Computed values

Task: estimate the PET-OMat-S (machine-learned potential) result for BeCdSe$_2$ (Cm) ((010)-plane biaxial strain: -1.5%).
Answer: volume 22 Å³ per atom

Q: What does BEEF-vdW give for FeIr$_2$Al$_3$ (P4/mmm)?
A: The net magnetic moment is 0.0 μB per atom.

Q: What does hybrid DFT (HSE06) give for CoNi2CuAl4 (Pmmm)?
A: The density of states within about 0.2 eV of the Fermi level is 0.304 states/eV per atom, the shear modulus (Hill average) is 81.56 GPa, the Young's modulus (Hill average) is 209.9 GPa, the Poisson's ratio (Hill average) is 0.287, the longitudinal speed of sound in a polycrystal is 6.712 km/s and the transverse speed of sound in a polycrystal is 3.671 km/s.

Task: estimate the N12 result for CdAc2O4 (I4/mmm).
Answer: calculated band gap 1.1 eV

Q: What does DFT (r2SCAN) give for TlAlPAs (R3m)?
A: The formation energy is -0.2 eV per atom.

In experiments on BaBiO2I (Cmcm), the volume is 24.69 Å³/atom (diffraction).
Q: What does WC give for BaBiO$_2$I (I4mm)?
A: The volume is 24 Å³ per atom.

Task: estimate the LDA+U result for Ni$_2$SiO$_4$ spinel (+3% biaxial strain parallel to (111), zero out-of-plane strain).
Answer: net magnetic moment 0.6 μB per atom

Task: estimate the hybrid DFT (HSE06) result for SnSi$_5$C$_4$Ge$_2$ (P3m1).
Answer: density of states within about 0.4 eV of the Fermi level 0.109 states/eV per atom

Task: estimate the MS2 result for Fe4HfSi3 (P4/mmm).
Answer: calculated band gap 0.2 eV

Task: estimate the PET-OMAD-S (machine-learned potential) result for BaBe$_2$PAs (I4mm) (remark: without LO-TO splitting).
Answer: highest zone-center phonon frequency 516 cm⁻¹

Q: What does PET-OMAD-S (machine-learned potential) give for SrPtCu$_4$ (P-6m2)?
A: The lowest optical phonon at the zone centre (negative if imaginary) is 70.52 cm⁻¹.

Q: What does r²SCAN+D3(BJ) give for ZrSeS (P2/m)?
A: The formation energy is -1.7 eV per atom.